First-principles data

Compound  Symmetry  Case  Method  Calculated band gap [eV]  experiment
K2Li3CuS3  Imm2  -  r2SCAN  2.04  -
Zr₂Ta₃Os₃Ir₂  Immm  -  PBE  0.00  -
Cs₂SrMgBi₂  Pccm  -  r2SCAN+rVV10  1.06  -
CuS₂  P4̄2₁m  -  HSE06  0.00  CuS2 (Pa-3): band gap 0 eV (a metal, no gap)
MgVO₃  P1̄  -  r2SCAN+U  1.38  -
(P₄S₄)(NH₃)₂  P1  -  r2SCAN+rVV10  2.47  -
elpasolite Rb₂NaAlF₆  Fm3̄m  -  evGW0  12.60  -
BaPtSc₂O₅  P4/mbm  -  HSE06  3.85  -
PtAu₇In₂  C2/m  spin-restricted  r2SCAN  0.00  -
LaAuSb  P6₃/mmc  -  HSE06  0.00  -
Tl2Sn2S3  C2/c  -  HSE06  1.25  -
K₂AgRhF₆  R3  -  HSE06  4.42  -
CuMoO₄  P4₂/m  -  HSE06  3.80  -
Ba₂InBSe₅  P2/m  -  PBE  1.39  -
Ra₂AcNbO₆  R3  -  r2SCANh  4.44  -
orthorhombic TlCl  -  -  PBE  2.66  TlCl (CsCl structure, Pm-3m): band gap 3.25 eV (4.2 K, indirect, X6+ to R6-)